* AgCuIn₂Se₂S₂ [P4̄, No. 81], -0.8% biaxial strain parallel to (100): PBE cell parameter along the c axis 11.64 angstrom, mass density 5.158 g/cm³, mean distance to the closest neighbouring atom 2.454 angstrom, shortest bond length from Se to its first coordination sphere 2.472 angstrom, maximum first-shell bond length around selenium 2.640 angstrom, strain along the (100) plane normal 1.096 %
* Rb₂PtC₂ [P3̄m1, No. 164]: PBE average electron effective mass 0.29 mₑ
* ordered GeTe₀.₅Se₀.₅ [Pmc2₁, No. 26]: rev-vdW-DF2 V/N 26 Å3/atom
* MgZn₂O₃ [C222, No. 21]: PBE heat of formation -1.8 eV/atom
* Mn₅Co₄Pd [P4/m, No. 83]: PBEsol density of states N(E) averaged over approximately EF ± 0.2 eV 0.821 states/eV per atom, electron spin polarization in an energy window around EF 76.27 %, maximum spin magnetic moment on a single atom 3.058 Bohr magnetons
* AgCu₂Sn [Pm, No. 6]: PET-OMAD-S (machine-learned potential) heat of formation 0.0 eV/atom
* vacancy-ordered double perovskite cesium hexaiodoplatinate(IV): LDA V/N 37 Å3/atom; vs measured: volume = 40.73 Å³/atom (diffraction)
* ordered MoS₁.₅Se₀.₅ [P2₁/m, No. 11], +2.4% biaxial (001) strain at constant perpendicular cell length: HSE06@PBE calculated energy band gap 1.0 eV; vs measured: MoS1.5Se0.5 (alloy, P63/mmc): optical gap = 1.79 eV (1 layer, photoluminescence)
* Heusler Ni₂CuSb: AM05 heat of formation -0.2 eV/atom
* NaCuBr₂ [P4/mmm, No. 123]: PET-MAD-S 1.6 (machine-learned potential) V/N 22 Å3/atom
* ordered AgI₀.₅Br₀.₅ [P4/nmm, No. 129]: LDA calculated energy band gap 0.5 eV
* rock salt scandium(III) nitride: PBE Voigt-Reuss-Hill Poisson ratio ν_VRH 0.191, longitudinal sound speed in the polycrystalline material 9.795 km/s, isotropic aggregate VS 6.057 km/s, Debye temperature ΘD from the average sound velocity 880.3 K; vs measured: Debye temperature = 721 K
* ordered BeSe₀.₇₅S₀.₂₅ [P4̄3m, No. 215], -2% biaxial strain parallel to (111): LDA (remark: doubtful; without LO-TO splitting) top zone-centre optical mode 688 1/cm
* alpha-NaH₂N [Fddd, No. 70], uniaxially strained by +1.5% along [001]: PBEsol average electron effective mass 0.43 mₑ
* BaCrSb₂ [I4/mmm, No. 139]: r²SCAN magnetic moment per atom 0.0 Bohr magnetons per atom
* Ta₂Cr₂CN₃ [C2/m, No. 12]: MACE-MPA-0 (machine-learned potential) lowest optical phonon frequency at Γ (imaginary shown as negative) 89.85 1/cm
* alpha-GaPO4 [P3121]: revPBE+D3(BJ) calculated minimum direct band gap 4.738 eV; vs measured: band gap = 7.1 eV
* BiOCl (bismuthyl chloride) [Pnma, No. 62]: PBE+D3(BJ) mass density 7.437 g/cm³, mean distance to the closest neighbouring atom 2.445 angstrom, length of lattice vector a 7.139 angstrom, b-axis lattice constant 3.832 angstrom, cell parameter along the c axis 8.502 angstrom, mean bond length between the O site and its 3 nearest neighbours 2.248 angstrom; vs measured: BiOCl (phase not stated): density = 7.72 g/cm³ (288 K, described as amorphous)
* BaMgTe₂O₇ [Ama2, No. 40], uniaxially strained by +3% along [100]: LDA calculated energy band gap 2.0 eV
* Hf₂CN [R3̄m, No. 166], uniaxial [100] strain of +1%, laterally clamped: PBE density of states N(E) averaged over approximately EF ± 0.2 eV 0.228 states/eV per atom, mean Fermi speed 8.783 10⁵ m/s, E(ε) − E(0) 1.786 meV per atom, tension-positive uniaxial stress 4.818 GPa
* WP [P-6m2], at 2.5 GPa: LAK V/N 14 Å3/atom; vs measured: WP (Pnma) at ambient pressure: volume = 14.39 Å³/atom (diffraction)
* Pb₂F₂ClBr [P4mm, No. 99], uniaxially strained by +3% along [100]: r²SCAN calculated energy band gap 3.4 eV
* NbW2C3 [P-6m2], P3m1 order with 33% unlike pairs: r²SCAN V/N 12 Å3/atom
* cubic PbHfO3 [Pm-3m], at 5 GPa: PBE arithmetic mean of the Voigt and Reuss shear moduli 96.33 GPa, Hill Young's modulus EH 246.6 GPa, elastic constant C11 353.0 GPa, elastic constant C12 103.3 GPa, elastic constant C44 80.91 GPa
* Hf₂TiN₃ [I4/mmm, No. 139]: PBE (remark: doubtful: it includes the strain energy of another functional's geometry) heat of formation -1.7 eV/atom
* AlGaO₃ [R3c, No. 161]: PET-OMAD-S (machine-learned potential) bulk modulus B0 224 GPa
* RbCdF₃ (rubidium trifluorocadmate) [Pm3̄m, No. 221], -2.25% biaxial strain parallel to (110): r²SCAN (remark: doubtful) mh* (harmonic average over directions) 0.992 mₑ
* HfWMo2N4 [P3m1], at 2.5 GPa: r²SCAN V/N 10 Å3/atom
* ordered W₀.₅Mo₀.₅Se₂, isolated sheet: PBE heat of formation -0.6 eV/atom
* ordered Mg₀.₅Zn₀.₅Se [R3̄m, No. 166], uniaxially strained by -2% along [0001]: PBE E(ε) − E(0) 2.738 meV per atom, tension-positive uniaxial stress -2.121 GPa
* K₂MnF₄ (dipotassium manganese tetrafluoride) [I4/mmm, No. 139]: HSE06 calculated energy band gap 4.8 eV
* ordered MgBr₁.₅I₀.₅ [P3m1, No. 156], uniaxially strained by -1.5% along [112̄0]: PBE+D3(BJ) average transverse strain 0.361 %